Formula & Symmetry & System & Theory & Remark & Net moment [μB/atom] & experimental value \\
\hline
tetragonal NiPd₅ & P4/mmm & (110) surface plane, 3.8 Å film & DFT (LDA) & - & 0.31 & - \\
ScTi2Co3 & P4/mmm & - & vdW-DF2 & - & 0.31 & - \\
orthorhombic Ru₂ScKO₆ & Imm2 & (100) surface plane, 5.6 Å film & HSEsol & - & 0.40 & - \\
Ba2SrIrO6 & C2/m & - & revTPSS & - & 0.30 & - \\
tetragonal Fe₂WV & P4/mmm & (110) surface plane, 5.8 Å film & DFT-PBEsol & doubtful & 0.18 & - \\
cubic GaAu₂Mn & Fm3̄m & - & DFT (LDA) & - & 0.94 & - \\
ZrMnPt2 & I4/mmm & (100) surface, 6.0 Å film & mBEEF & - & 1.12 & - \\
rhombohedral Ru₂SnHfBa₄O₁₂ & R3̄m & - & DFT (r2SCAN) & - & 0.20 & - \\
MnRh2Al3 & P4/mmm & - & DFT (r2SCAN) & - & 0.44 & - \\
triclinic HgMnK₂Cl₆ & P1̄ & (110) surface plane, 7.2 Å film & DFT (r2SCAN) & not the ground state & 0.50 & - \\
tetragonal Ga₂ZnMn₅ & I4/mmm & (100) surface plane, 5.6 Å film & HSE12 & - & 2.40 & - \\
tetragonal Au₂Ti & I4/mmm & (101) surface plane, 12.7 Å film & DFT (r2SCAN) & - & 0.24 & - \\
orthorhombic RhMnP & Pnma & (010) surface plane, 3.6 Å film & DFT (r2SCAN) & - & 1.35 & - \\
tetragonal Co₂Fe₄SiGe & P4̄m2 & - & DFT-PBEsol & - & 1.23 & - \\
tetragonal NiRb₂Br₅ & I4mm & (100) surface plane, 7.4 Å film & r2SCAN+rVV10 & - & 0.12 & - \\
trigonal MnCa₂I₆ & P3̄1m & - & r2SCAN+rVV10 & - & 0.56 & - \\
Ti2Cu3Si & P63/mmc & (10-10) surface, 4.2 Å film & hybrid DFT (HSE06) & - & 0.72 & - \\
cubic RuTiSr₂O₆ & Fm3̄m & - & hybrid DFT (HSE06) & - & 0.20 & - \\
orthorhombic Al₂Fe₅MnNb₄ & Amm2 & - & MS1 & - & 0.72 & - \\
CoAl5 & P-3m1 & - & HISS & doubtful: the cells may be in different spin or electronic states, so their differences needn't come from the stated change & 0.26 & - \\
SmRh2Ge2 & I4/mmm & - & HISS & - & 1.21 & - \\
MgMnTe2 & P-4m2 & - & CAM-B3LYP & not the ground state & 1.25 & - \\
Ru2RhCo3 & P3m1 & (11-20) surface, 6.6 Å film & DFT-PBEsol & - & 0.88 & - \\
monoclinic Ni₃Pd & C2/m & - & hybrid DFT (HSE06) & doubtful: the cells may be in different spin or electronic states, so their differences needn't come from the stated change & 0.76 & Ni0.75Pd0.25 (alloy, Fm-3m): saturation moment per atom 0.59 μB \\